First-principles data

Calculations on a (110) slab of Ca2CdAs2 (Cmc2_1, orthorhombic) (slab thickness = 12.4 Å) with r2SCAN meta-GGA yield an E_vac − E_VBM of 3.36 eV.

With HSE06 hybrid DFT, we obtain for a (110) slab of GaAlNAs (P222_1, orthorhombic) (slab thickness = 10.7 Å) a computed bandgap of 0.72 eV.

Calculations on neutral antisite Ga on the Zn sublattice (GaZn) (site 3 of 4) in Zn7Ga3 (P-1, triclinic) (30-atom simulation cell, Zn-rich chemical potentials) with HSE06 hybrid DFT (remark: doubtful: it includes the strain energy of another functional's geometry) yield an E_form of 0.03 eV.

With r2SCAN+D3(BJ)+SOC, we obtain for Al-site Zn (ZnAl) in Sc5In2Al (Fmmm, orthorhombic) (substitution level 1/4) (remark: doubtful: it includes the strain energy of another functional's geometry) a substitutional energy of 0.63 eV.

Calculations on ordered Ba0.375Sr0.625S (Amm2, orthorhombic) with r2SCAN meta-GGA yield an average electron effective mass of 0.59 m_e.

With r2SCAN meta-GGA, we obtain for the (111) surface of MnSb2 (Pa-3) (3.7 Å film) a vacuum work function of 4.46 eV.

With r2SCAN+rVV10, we obtain for a sheet of GeO (Imm2, orthorhombic) (4-layer) an E_vac − E_VBM of 5.87 eV.

With DFT (PBEsol), we obtain for La4B2O4N (Cm, monoclinic) a formation enthalpy of -2.31 eV per atom.

Calculations on a (110) slab of orthorhombic LaTaO4 (slab thickness = 11.4 Å) with DFT (PBEsol) yield an electron affinity of 1.81 eV.

With DFT (PBEsol), we obtain for a (100) slab of Fe4Pt2Pd3 (C2/m, monoclinic) (slab thickness = 16.0 Å) a density of states N(E) averaged over approximately EF ± 0.2 eV of 0.908 states/eV per atom and a largest on-site spin moment of 3.166 μ_B.

Calculations on Si-site Re (ReSi) in BaSi2 (P4_332, cubic) (substitution level 1/16) with vdW-DF2 (remark: doubtful: it includes the strain energy of another functional's geometry) yield a substitutional energy of 1.12 eV.

Calculations on neutral interstitial Zr (Zr_i) in HfZrPd4In2 (P-6m2, hexagonal) (vs. pure elements, 32 atoms/cell) with r2SCAN meta-GGA yield an E_form of 0.90 eV.

Calculations on a (001) slab of Fe2Co (Fmmm, orthorhombic) (slab thickness = 11.9 Å) with r2SCAN meta-GGA (remark: doubtful: it includes the strain energy of another functional's geometry) yield a γ_surf of 2.66 J m-2.

Calculations on the (11-20) surface of V2CSn MAX phase (P63/mmc) (4.6 Å film) with rev-vdW-DF2 yield a vacuum work function of 4.10 eV.

With DFT-LDA, we obtain for a neutral Na vacancy in NaGaBr4 (Pnma) (24-atom cell) (remark: doubtful: the moment doesn't fit the electron count, so bands are partly filled on this k-mesh) a total spin magnetic moment of the cell of 0.769 μ_B and a largest on-site spin moment of 0.101 μ_B.

Calculations on La-site Cd (CdLa) (site 2 of 2) in α-La2W2O9 (substitution level 1/4) with DFT (PBEsol) yield a total spin magnetic moment of the cell of 1 μ_B and a largest on-site spin moment of 0.386 μ_B.

Calculations on a neutral Sr vacancy (VSr) in SrPd4Si (Pmma, orthorhombic) (supercell of 24 atoms) with r2SCAN meta-GGA yield an average outward movement of the atoms coordinating the defect site of -0.008 Å and a largest displacement of a host atom of 0.148 Å.

With GAM, we obtain for a (100) slab of Ni4ZnAl (C2/m, monoclinic) (slab thickness = 3.8 Å) (remark: doubtful: it includes the strain energy of another functional's geometry) a γ_surf of 2.30 J m-2.

Calculations on a (110) slab of chalcopyrite ZnGeN2 (slab thickness = 8.0 Å) with HSEsol yield a computed bandgap of 2.57 eV. In experiments on bulk ZnGeN2 (beta-NaFeO2-type orthorhombic, Pna21), the band gap is 3.4 eV (powder, UV-vis diffuse reflectance).

Calculations on TaPt2 (Cmcm, orthorhombic) with r2SCAN+rVV10 yield a density of states N(E) averaged over approximately EF ± 0.2 eV of 0.349 states/eV per atom.

Calculations on Y6NiPt3Ag6 (P-6) with DFT (PBEsol) yield a density of states N(E) averaged over approximately EF ± 0.4 eV of 0.591 states/eV per atom and an energy of mixing ΔE_mix (reference states: Y3Pt2Ag3 and Y3Ni2Ag3, both in space group P-62m) of 3.012 meV atom⁻¹.

With r2SCAN meta-GGA, we obtain for the (100) surface of LaHf2Ir2 (I4/mmm) (4.5 Å film) a vacuum work function of 3.53 eV.

Calculations on 1T-TaSe2 with DFT-LDA yield a density of states N(E) averaged over approximately EF ± 0.4 eV of 0.473 states/eV per atom.

Calculations on Se-site Br (BrSe) (next to 2 Mo and 1 Sn) in a sheet of SnMoSe4 (substitution level 1/24) with DFT (PBEsol) yield a substitutional energy of -0.51 eV.

With DFT-LDA, we obtain for a (010) slab of ordered GeS0.5Te0.5 (P2_1/m, monoclinic) (slab thickness = 6.0 Å) an E_vac − E_VBM of 5.10 eV.

With r2SCAN+SOC, we obtain for As-site S (SAs) (site 2 of 2) in ordered InAs0.75Sb0.25 (Pmm2, orthorhombic) (substitution level 1/12) (remark: doubtful) a substitutional energy of -0.22 eV.

Calculations on Fe-site Mn (MnFe) in MgFe2O4 (P2/m, monoclinic) (substitution level 1/8) with r2SCAN meta-GGA yield a computed max. energy gap near EF of 0.541 eV and a computed energy gap between occupied and unoccupied states of 0.458 eV.

Calculations on neutral antisite Al on the Y sublattice (AlY) (17-fold site) in Y3Ru2Al9 (Immm, orthorhombic) (vs. pure elements, 28 atoms/cell) with HSE06 hybrid DFT (remark: doubtful: it includes the strain energy of another functional's geometry) yield an E_form of 2.51 eV.

With HISS, we obtain for a sheet of CdI2-type SiS2 (2-layer) an average electron effective mass of 0.26 m_e.

With HSE06 hybrid DFT, we obtain for a (010) slab of Sc3TeSe (P2_1/m, monoclinic) (slab thickness = 7.8 Å) (remark: doubtful: it includes the strain energy of another functional's geometry) a γ_surf of 1.00 J m-2.

Calculations on the (100) surface of GaAl4N5 (I-4) (7.0 Å film) with r2SCAN meta-GGA yield an electron affinity of 5.09 eV.

Calculations on Mg-site Ir (IrMg) in antifluorite Mg2C (substitution level 1/32) with EV93 yield a computed max. energy gap near EF of 0.511 eV and a computed energy gap between occupied and unoccupied states of 0.000 eV.